BLYP gives La2RhNiB2N2 (space group P-4m2) a mean atomic volume of 14.2 Å³ per atom.

rev-vdW-DF2 gives tetragonal NaHO (space group No. 129) a mean atomic volume of 10.8 Å³ per atom. As measured, NaHO (P21/m) has a volume of 10.98 Å³/atom (diffraction).